DFT results

[PET-OMAD-S (machine-learned potential)] Be2ZnHgS4 (P-42m), +1% biaxial strain in the (001) plane, other dimensions held (remark: without LO-TO splitting): highest zone-center phonon = 530 cm⁻¹
[DFT-HSE06] Sc2HfC2 (Immm): formation energy = -0.71 eV per atom
[DFT-PBEsol] KHBrI (P1): mean electronic relative permittivity = 2.845, long-wavelength refractive index (mean over directions) = 1.687
[SevenNet-l3i5 (machine-learned potential)] Sr2CN2F2 (P-3m1), under uniaxial strain of +1% in the [1-100] direction: energy relative to the unstrained cell = 0.353 meV/atom, uniaxial stress, positive in tension = 0.653 GPa
[PET-OMat-S (machine-learned potential)] Na2SnAs2 (P-3m1): bulk modulus = 29 GPa
[HSE06+D3(BJ)] zirconium triselenide (P21/m), biaxial ε∥ = -1.5%, (001) plane: calculated smallest direct gap = 0.848 eV, energy relative to the unstrained cell = 4.991 meV/atom, mean in-plane stress, positive in tension = -2.317 GPa
[DFT-HSE06] Au2AgZn (Fm-3m), at a pressure of 16 GPa: volume = 15.2 Å³ per atom
[DFT-PBEsol] Ti3NbRu4 (Pmmm): lowest optical phonon at the zone centre (negative if imaginary) = 113.3 cm⁻¹, electron-phonon coupling constant λ = 0.296, electrons' mean free path at 300 K = 15.76 nm
[r²SCAN+D3(BJ)] AsSBr (P-1), at a pressure of 2 GPa (remark: doubtful: it relaxed to a cell whose proportions differ from the given one's by over 8%): lowest optical phonon at the zone centre (negative if imaginary) = 37.42 cm⁻¹
[vdW-DF3-opt2] ordered GaP0.25As0.25Sb0.5 (Pmm2), under uniaxial strain of -0.75% in the [010] direction: volume = 25.3 Å³ per atom
[DFT-PBEsol] lanthanum scandate (P-6m2): elastic Debye temperature = 378.8 K
[SOGGA11] FeRuSi2 (P4/mmm): volume = 11.9 Å³ per atom
[M06-2X] TiSi2C3 (P3m1), at a pressure of 15 GPa: calculated band gap = 3.88 eV
[rVV10] AuPS2 (Pm), biaxially strained by +2% in the (100) plane, cell otherwise fixed: lowest optical phonon at the zone centre (negative if imaginary) = 78.20 cm⁻¹
[rev-vdW-DF2] Ru2PtGa4 (I4/mmm) (remark: doubtful: it includes the strain energy of another functional's geometry): formation energy = -0.30 eV per atom
[PET-MAD-S 1.6 (machine-learned potential)] β-cristobalite silica (I-42d): volume = 15.0 Å³ per atom; vs measured: SiO2 (P3121): volume = 12.56 Å³/atom (diffraction)
[PBEsol+DMFT] V2Al3 (P-1): largest lasting moment of a d shell in the paramagnet = 0.192 μB, largest instantaneous moment of a d shell = 1.893 μB, mass enhancement of the quasiparticles = 1.272
[DFT-HSE06] ordered CdSe0.25Te0.75 (Pm), biaxial ε∥ = -1%, (001) plane: lowest optical phonon at the zone centre (negative if imaginary) = 29.49 cm⁻¹
[r²SCAN+rVV10] ordered MoTe0.25S0.25Se1.5 (Cm): volume = 20.9 Å³ per atom
[DFT-HSE06] TiNb3Mo2C3 (P3m1) (remark: doubtful: it includes the strain energy of another functional's geometry): formation energy = -0.52 eV per atom
[G0W0+BSE] wurtzite gallium nitride: refractive index at 589 nm with excitons = 2.498; vs measured: refractive index = 2.6 (at 400 nm)
[DFT-r2SCAN] MgSi2O5 (Cmcm), on the lattice of MgTi2O5: mean distance to the nearest neighbour = 1.886 Å, mean distance from the Si site to its 6 nearest neighbours = 1.927 Å
[HSE06+D3] LaHF2 (R3m): calculated band gap = 6.18 eV
[DFT-HSE06] Al3NP2 (Imm2), at a pressure of 5 GPa: lattice constant a = 3.537 Å, lattice constant b = 10.78 Å, lattice constant c = 4.963 Å, density = 2.753 g/cm³, mean distance to the nearest neighbour = 2.038 Å, shortest distance from N to its first shell of neighbours = 1.883 Å
[DFT-HSE06] ordered MgSnSe1.5Te0.5 (Cm): formation energy = -0.77 eV per atom
[DFT-HSE06] HfTiAl2 (P4/mmm), +4.5% shear strain between [001] and [110]: density of states within about 0.2 eV of the Fermi level = 0.561 states/eV per atom, mean Fermi velocity = 5.277 10⁵ m/s, energy relative to the unstrained cell = 12.45 meV/atom, shear stress = 5.101 GPa
[r²SCAN+rVV10] Ag2PbGeCl6 (R3) (remark: doubtful): hole mass (harmonic mean over directions) = 2.571 m_e
[DFT-r2SCAN] CdZn4Se4Te (Cm) (remark: without LO-TO splitting): highest zone-center phonon = 220 cm⁻¹
[DFT-PBEsol] YScIn2N4 (P4mm), biaxial ε∥ = -1%, (001) plane (remark: without LO-TO splitting): highest zone-center phonon = 596 cm⁻¹
[MACE-MPA-0 (machine-learned potential)] HfTi2 (P-6m2): formation energy = 0.09 eV per atom
[MS-PBEl] Cd2PtAg (Pmmm): volume = 17.7 Å³ per atom
[DFT-r2SCAN] TbRu2B2 (I4/mmm), -0.5% uniaxial strain along [110]: lowest optical phonon at the zone centre (negative if imaginary) = 91.87 cm⁻¹